Calculated properties

formula; symmetry; case; method; remark; result; experimental value
NaLiTi4O8; F-43m; -; SevenNet-l3i5 (machine-learned potential); -; "Hill-averaged shear modulus GH 45.48 GPa; modulus of elasticity (Hill average) 121.9 GPa; highest zone-center phonon frequency of the computed cell 650.9 cm^-1; energy of mixing ΔE_mix (reference states: LiTi2O4 and NaTi2O4, both in space group I41/amd) 5.942 meV atom⁻¹; VRH Poisson's ratio 0.340"; -
2H-SiC; P63mc; (10-10) surface, 10.7 Å film, hydrogen-capped; WC; -; ionization energy 4.91 eV; -
Li2ClI; R-3m; (11-20) surface, 8.0 Å film; HSE06; -; calculated E_gap 4.89 eV; -
TaMo3S6Te2; P-6m2, no. 187; -; LDA; -; mean density of states in a window of roughly ±0.4 eV centred on EF 0.235 states/eV per atom; -
TiS2; P-3m1; -; LDA; -; V/N 17.3 Å³/atom; volume 19.14 Å³/atom (diffraction)
TiGeO4; P-42_1m, no. 113; (001) facet, thickness t = 5.9 Å; PBEsol; -; E_vac − E_CBM 5.10 eV; -
ordered Mg0.25Zn0.75O; Amm2, no. 38; (010) facet, thickness t = 4.0 Å; PBEsol+D3(BJ); -; work function φ 5.62 eV; -
Be4HfTi3Si4; P2/m; neutral Si vacancy (site 2 of 2), 24-atom cell, from the pure elements; PW91; doubtful: it includes the strain energy of another functional's geometry; defect formation enthalpy ΔHf 2.79 eV; -